First-principles data

perovskite caesium calcium fluoride; r²SCAN; mean electron mass 0.45 m_e
ordered MoS1.5Se0.5 (space group P3m1, #156), sheared by +1.2% between the [11-20] and [0001] axes; DFT-LDA; calculated band gap 0.65 eV; vs experimental value: MoS1.5Se0.5 (alloy, P63/mmc): optical gap 1.79 eV (1 layer, photoluminescence)
ZrWO5 (space group I4mm, #107); GGA-PBE; mean electron mass 0.44 m_e
ordered Sn0.5Ge0.25Si0.25O2 (space group C2, #5); MACE-MPA-0+D3(BJ) (machine-learned potential); shear modulus (Hill average) 13.88 GPa; Young's modulus (Hill average) 29.61 GPa; Poisson's ratio (Hill average) 0.067; longitudinal speed of sound in a polycrystal 2.738 km/s; transverse speed of sound in a polycrystal 1.866 km/s; elastic Debye temperature 239.4 K
ZnCd3Te4 (space group P-43m), -3.6% uniaxial strain along [110], other dimensions held; DFT-LDA; energy relative to the unstrained cell 10.67 meV/atom; uniaxial stress, positive in tension -2.876 GPa
Mg3Zr2O7 (space group Cmc21); SevenNet-0 (machine-learned potential); energy of formation -2.95 eV/atom
ThCr2Si2-type BaRh2As2, [100] axis strained uniaxially by +2%; r²SCAN; density of states within about 0.2 eV of the Fermi level 0.709 states/eV per atom; energy relative to the unstrained cell 3.134 meV/atom; uniaxial stress, positive in tension 2.241 GPa
VWN2 (space group Imm2, #44), ε_biax = +2% in the (010) plane, all other strains zero; GGA-PBEsol; density of states within about 0.2 eV of the Fermi level 0.536 states/eV per atom; mean Fermi velocity 3.683 10⁵ m/s; energy relative to the unstrained cell 19.39 meV/atom; mean in-plane stress, positive in tension 16.18 GPa